According to PBEsol, ScY2AlN4 (P2/m) (remark: without LO-TO splitting) has a highest-frequency Γ mode without LO–TO splitting of 638 1/cm. At the PBEsol level, Mg1 N4 Ni1 Th2 (No. 25) (+4.5% [001]/[100] shear strain) (remark: without LO-TO splitting) shows a highest-frequency Γ mode without LO–TO splitting of 612 1/cm. At the r²SCAN+D3(BJ) level, Hf1 S1 Se7 Zr3 (No. 156) (remark: without LO-TO splitting) shows a highest-frequency Γ mode without LO–TO splitting of 317 1/cm. At the rigid-ion Morse (force field) level, Mg2GeO4 (Fd-3m) (-1.5% uniaxial strain along [001]) (remark: without LO-TO splitting) shows a highest-frequency Γ mode without LO–TO splitting of 883 1/cm. Measurements on unstrained Mg2GeO4 (Fd-3m) find a highest zone-centre phonon of 777 cm⁻¹ (powder, Raman). At the Stillinger-Weber (force field) level, Cd2Hg2SSe3 (P3m1) (remark: without LO-TO splitting) shows a highest-frequency Γ mode without LO–TO splitting of 353 1/cm. At the MACE-MPA-0 (machine-learned potential) level, Au1 Ge1 Hf4 N2 (No. 187) (remark: without LO-TO splitting) shows a highest-frequency Γ mode without LO–TO splitting of 321 1/cm. According to PET-OMat-S (machine-learned potential), Cu3Au-type CrPt3 (remark: without LO-TO splitting) has a highest-frequency Γ mode without LO–TO splitting of 198 1/cm. At the SevenNet-0 (machine-learned potential) level, Hf1 Ni1 Zr2 (No. 123) (remark: without LO-TO splitting) shows a highest-frequency Γ mode without LO–TO splitting of 143 1/cm. At the PBEsol level, Ag1 Au1 Cl6 (No. 149) (+1.12% [0001]/[1-100] shear strain) (remark: without LO-TO splitting) shows a highest-frequency Γ mode without LO–TO splitting of 301 1/cm. According to PBEsol, Ba1 Cu1 Li1 Si1 (No. 160) (remark: without LO-TO splitting) has a highest-frequency Γ mode without LO–TO splitting of 436 1/cm. According to HSE06, Mn2B (I4/mcm) (+1% biaxial strain in the (100) plane) (remark: without LO-TO splitting) has a highest-frequency Γ mode without LO–TO splitting of 629 1/cm. At the PET-OMAD-S (machine-learned potential) level, C1 Ga2 La1 Mo2 (No. 123) (remark: without LO-TO splitting) shows a highest-frequency Γ mode without LO–TO splitting of 610 1/cm. At the HISS level, cubic Hf3N4 (I-43d) (remark: without LO-TO splitting) shows a highest-frequency Γ mode without LO–TO splitting of 736 1/cm. According to PET-OMat-S (machine-learned potential), Ag2 Pt1 Sc1 (No. 123) (at p = 10 GPa) (remark: without LO-TO splitting) has a highest-frequency Γ mode without LO–TO splitting of 227 1/cm. According to PET-OMat-S+D3(BJ) (machine-learned potential), scandium triiodide (No. 148) (under biaxial strain of -3% in the (0001) plane) (remark: without LO-TO splitting) has a highest-frequency Γ mode without LO–TO splitting of 267 1/cm. At the PET-OMAD-S (machine-learned potential) level, Ir1 Si1 Y2 (No. 38) (remark: without LO-TO splitting) shows a highest-frequency Γ mode without LO–TO splitting of 330 1/cm.